{"compound": "AgPtLa2Mg4", "space_group": "Amm2", "method": "r²SCAN", "volume [Å³/atom]": 24.4}
{"compound": "Sc6AlN7", "space_group": "I4/mmm", "system": "at 3 GPa", "method": "r²SCAN", "lattice constant a [Å]": 3.148, "lattice constant c [Å]": 30.91, "density [g/cm³]": 4.281, "mean distance to the nearest neighbour [Å]": 2.159, "shortest distance from Sc to its first shell of neighbours [Å]": 2.092, "longest distance from Sc to its first shell of neighbours [Å]": 2.297}
{"compound": "CuCoP2O7", "space_group": "C2", "system": "at 8 GPa", "method": "r2SCAN0", "largest spin moment on one atom [μB]": 2.765}
{"compound": "SnCuZr6", "space_group": "Pm-3", "system": "-1% [111] uniaxial strain", "method": "r²SCAN", "density of states within about 0.2 eV of the Fermi level [states/eV per atom]": 0.677, "energy relative to the unstrained cell [meV/atom]": 0.824, "uniaxial stress, positive in tension [GPa]": -1.219}
{"compound": "In4Pt3Pd", "space_group": "Im-3m", "system": "+1.5% [110] uniaxial strain", "method": "r²SCAN", "density of states within about 0.2 eV of the Fermi level [states/eV per atom]": 0.312, "energy relative to the unstrained cell [meV/atom]": 0.562, "uniaxial stress, positive in tension [GPa]": 0.853}
{"compound": "MgLaCu2", "space_group": "Fm-3m", "method": "GGA-PBEsol", "calculated band gap [eV]": 0.00}
{"compound": "FrKNaAs", "space_group": "P-3m1", "method": "PET-MAD-S 1.6 (machine-learned potential)", "remark": "doubtful: it relaxed to a cell whose proportions differ from the given one's by over 8%", "lowest optical phonon at the zone centre (negative if imaginary) [cm⁻¹]": 18.46}
{"compound": "Y2Sb", "space_group": "P4/nmm", "method": "r²SCAN", "bulk modulus [GPa]": 65}
{"compound": "ilmenite-type zinc metatitanate", "system": "biaxially strained by +1% in the (0001) plane", "method": "TM", "calculated band gap [eV]": 3.25, "lab value": "unstrained ZnTiO3 (R-3): band gap = 3.1 eV"}
{"compound": "C10F8", "space_group": "P2_1/c", "method": "rVV10", "lattice constant a [Å]": 9.186, "lattice constant b [Å]": 6.053, "lattice constant c [Å]": 8.704, "density [g/cm³]": 2.095, "mean distance to the nearest neighbour [Å]": 1.358, "β of the conventional cell [°]": 117.0}
{"compound": "Zr2Ta3CN4", "space_group": "P3m1", "method": "HSE12s", "calculated band gap [eV]": 0.00}
{"compound": "CoIrZrMg", "space_group": "P-43m", "method": "MACE-MPA-0 (machine-learned potential)", "bulk modulus [GPa]": 127}
{"compound": "Zn3MgCa3", "space_group": "Imm2", "method": "PET-OMAD-S (machine-learned potential)", "remark": "without LO-TO splitting", "highest zone-center phonon frequency [cm-1]": 244}
{"compound": "CoAuCl3", "space_group": "Cmc2_1", "method": "TASK", "net magnetic moment [μB/atom]": 0.60}
{"compound": "3R-niobium disulfide", "space_group": "R3m", "method": "r2SCAN+rVV10", "mean Fermi velocity [10⁵ m/s]": 2.210}
{"compound": "C3H6WN2O6", "space_group": "P21/m", "method": "DD-RSH-CAM", "calculated smallest direct gap [eV]": 6.846}
{"compound": "AlPt2", "space_group": "P6_3/mmc", "method": "PET-OMat-S (machine-learned potential)", "shear modulus (Hill average) [GPa]": 39.87, "Young's modulus (Hill average) [GPa]": 112.1, "elastic constant C11 [GPa]": 274.5, "elastic constant C12 [GPa]": 221.9, "elastic constant C13 [GPa]": 125.9, "elastic constant C33 [GPa]": 302.1}
{"compound": "Pd8Pt2Mn", "space_group": "C2/m", "system": "spins antiparallel between neighbouring (110) planes", "method": "r²SCAN", "volume [Å³/atom]": 14.9}
{"compound": "Co2SrO3", "space_group": "Cmmm", "method": "GGA-PBEsol", "formation energy [eV/atom]": -1.43}
{"compound": "chalcopyrite CuAlSe2", "space_group": "I-42d", "system": "+1% uniaxial strain along [001]", "method": "HSE", "volume [Å³/atom]": 21.9, "lab value": "unstrained CuAlSe2 (I-42d): volume = 21.54 Å³/atom (diffraction)"}
{"compound": "ZnGa2S4", "space_group": "Fd-3m", "method": "r²SCAN", "calculated band gap [eV]": 1.70}
{"compound": "K2NiF4-type calcium orthogermanate", "space_group": "I4/mmm", "method": "vdW-DF-cx", "volume [Å³/atom]": 11.9, "lab value": "Ca2GeO4 (Pnma): volume = 14.46 Å³/atom (295 K, diffraction)"}
{"compound": "RhSnF6", "space_group": "R-3", "method": "SevenNet-l3i5 (machine-learned potential)", "remark": "without LO-TO splitting", "highest zone-center phonon frequency [cm-1]": 474}
{"compound": "LuMg5", "space_group": "P4/mmm", "method": "PET-MAD-S 1.6 (machine-learned potential)", "formation energy [eV/atom]": -0.02}
{"compound": "AuBaP", "space_group": "P-6m2", "system": "+1.5% [0001] uniaxial strain", "method": "TPSS", "density of states within about 0.2 eV of the Fermi level [states/eV per atom]": 0.178}
{"compound": "ZnBa3P2O", "space_group": "P4/mmm", "method": "HSE", "calculated band gap [eV]": 1.21}
{"compound": "WPd2NiGe2", "space_group": "P-4m2", "method": "DFT-LDA", "calculated band gap [eV]": 0.00}
{"compound": "MgCd2Hg2Te5", "space_group": "I-4m2", "system": "+2% uniaxial strain along [001], other dimensions held", "method": "HSE", "calculated smallest direct gap [eV]": 0.922, "energy relative to the unstrained cell [meV/atom]": 2.098, "uniaxial stress, positive in tension [GPa]": 1.001}
{"compound": "ZnAu6Sc", "space_group": "P4/mmm", "system": "same cell size and shape as TiAu6Zn", "method": "DFT-LDA", "density of states within about 0.2 eV of the Fermi level [states/eV per atom]": 0.555}
{"compound": "ordered MnIn0.5Ga0.5", "space_group": "P4/mmm", "method": "TM", "calculated band gap [eV]": 0.00}
{"compound": "B3AlSb3As", "space_group": "Pmm2", "method": "PET-OMat-S (machine-learned potential)", "bulk modulus [GPa]": 84}
{"compound": "InCoSc2", "space_group": "P4/mmm", "method": "PBEsol+DMFT", "largest lasting moment of a d shell in the paramagnet [μB]": 0.448, "largest instantaneous moment of a d shell [μB]": 1.479, "mass enhancement of the quasiparticles": 1.562}